First-principles data

Within DFT (PBEsol), RbKAuAs in P2₁/m ((010) biaxial strain, ε = -2.25%) (remark: doubtful) is found to have a total (electronic + ionic) dielectric constant of 13.
3R-GaSe ([112̄0] axis strained uniaxially by -0.8%) was studied in PBE0, where its computed smallest valence-to-conduction band gap at the same k-point equals 2.600 eV. Experimentally, unstrained GaSe (R3m) has a band gap of 2.1 eV (Photoluminescence).
Within DFT (r2SCAN), Ti6N in P-31m (+1.5% biaxial strain in the (0001) plane, other dimensions held) is found to have a computed electronic band gap of 0.0 eV.
Within OFR2, beta-Ag₂CdI₄ in I4̄2m ((100) biaxial strain, ε = -2.4%) is found to have an elastic strain energy of 2.606 meV per atom and an average in-plane stress (tensile positive) of -0.437 GPa.
Within DFT (PBEsol), Fe₃CoPt₂ in P4/mmm is found to have a S-wave velocity of the polycrystalline material of 2.655 km s⁻¹ and a Debye temperature derived from elastic moduli of 379.8 K.
Within hybrid DFT (HSE06), BeAg₂SnSe₄ in I4̄ is found to have an atomic volume of 25 A^3/atom.
MgRh2Ga in Fm-3m was studied in DFT (PBEsol), where its density of states within about 0.2 eV of the Fermi energy equals 0.291 states/eV per atom, its Fermi-surface average of vF equals 7.736 10⁵ m/s, its intraband plasma frequency ωp (isotropic average) equals 5.894 eV and its ⟨ρλ⟩ (orientational average) equals 11.53 10⁻¹⁶ Ω m².
Within hybrid DFT (HSE06), W3Fe in Fm-3m (remark: not the ground state) is found to have a lowest zone-center optical phonon frequency (negative if imaginary) of 145.0 cm⁻¹.
Within DFT (r2SCAN), ThCr2Si2-type LaNi₂As₂ ((001) plane strained biaxially by +1.5%, remaining dimensions unchanged) (remark: without LO-TO splitting) is found to have a highest Γ-point phonon frequency of 224 cm⁻¹.
Pd2Ga2Al in P-3m1 was studied in DFT (PBEsol), where its density of states within about 0.2 eV of the Fermi energy equals 0.241 states/eV per atom, its intraband plasma frequency ωp (isotropic average) equals 5.818 eV, its bare in-plane plasma frequency ωp,ab equals 6.072 eV, its Drude ħω_p (c-axis component) equals 5.271 eV, its ⟨ρλ⟩ (orientational average) equals 13.77 10⁻¹⁶ Ω m² and its (ρλ)_ab equals 12.80 10⁻¹⁶ Ω m².
Zn₃Se₂Te in Imm2 was studied in Stillinger-Weber (force field), where its atomic volume equals 25 A^3/atom.
Zr₃ScIn₂Al₂ in I4mm was studied in MS-B86bl, where its atomic volume equals 21 A^3/atom.
MgZrPdAg in F4̄3m was studied in HISS+SOC, where its density of states within about 0.2 eV of the Fermi energy equals 0.612 states/eV per atom and its Fermi-surface average of vF equals 5.137 10⁵ m/s.
ordered AlP₀.₂₅As₀.₇₅ in I4̄2m was studied in AK13, where its direction-averaged hole mass mh (harmonic mean) equals 0.372 m0.
Within DFT (r2SCAN), Mg₄SSe₂Te in P4̄m2 (remark: without LO-TO splitting) is found to have a highest Γ-point phonon frequency of 343 cm⁻¹.
C49 HfSi₂ in Cmcm ((010) biaxial strain, ε = +1%) was studied in r²SCAN+rVV10+SOC, where its atomic volume equals 16 A^3/atom. In the lab, unstrained HfSi2 (Cmcm) shows a volume of 16.23 Å³/atom (diffraction).